1. orthorhombic InGa3NP2As (space group No. 25), -3% biaxial strain parallel to (001): MACE-MPA-0 (machine-learned potential) strain energy per atom 11.47 meV/atom, average in-plane normal stress (+ tensile, − compressive) -3.079 GPa
2. rock-salt SrO (space group Fm-3m): rigid-ion Morse (force field) average volume per atom 17.0 A^3/atom; vs experimental value: volume = 17.19 Å³/atom (298 K, diffraction)